Simulation summary

* orthorhombic TiHfO4 [Pmn2_1, no. 31]: PBEsol formation energy -3.30 eV per atom; vs expt.: TiHfO4 (orthorhombic alpha-PbO2 type, disordered, Pbcn): formation enthalpy = -2034 kJ/mol (powder, 298 K, oxide-melt solution calorimetry with tabulated oxide enthalpies)
* tetragonal AgNiCo [I4mm, no. 107]: r2SCAN formation energy 0.26 eV per atom
* monoclinic Ge6SiC [Pm, no. 6]: r2SCAN (remark: doubtful: it includes the strain energy of another functional's geometry) formation energy 0.30 eV per atom
* IrNiSn4 [R-3m]: PBEsol formation energy -0.27 eV per atom
* Ti3Co2Cu3 [P-62m]: r2SCAN formation energy -0.16 eV per atom
* monoclinic SrO4 [C2/c, no. 15]: r2SCAN+D3(BJ)-ATM formation energy -1.13 eV per atom
* tetragonal AgCuCa10 [I4/mmm, no. 139]: PBEsol formation energy -0.04 eV per atom
* Cd2GeTe4 [I-4]: r2SCAN+rVV10 (remark: doubtful: it includes the strain energy of another functional's geometry) formation energy -0.30 eV per atom